First-principles data

crystal; symmetry; system; theory; remark; result; measured
Ge₄S₄Te₃Se; -; freestanding sheet; hybrid DFT (HSE06); -; calculated E_gap 0.00 eV; -
rh-In₂O₃; -; -; DFT (r2SCAN); -; atomic volume 12.8 A^3/atom; volume 12.61 Å³/atom (diffraction)
NiFeI₄; P2₁/m, no. 11; -; DFT (LDA); doubtful: it includes the strain energy of another functional's geometry; E_f -0.42 eV atom⁻¹; -
h-MgO (101̄0); -; 9.1 Å slab; HSE06@PBE; -; calculated E_gap 4.63 eV; bulk MgO (phase not stated): band gap 7.8 eV (bulk value, approximate)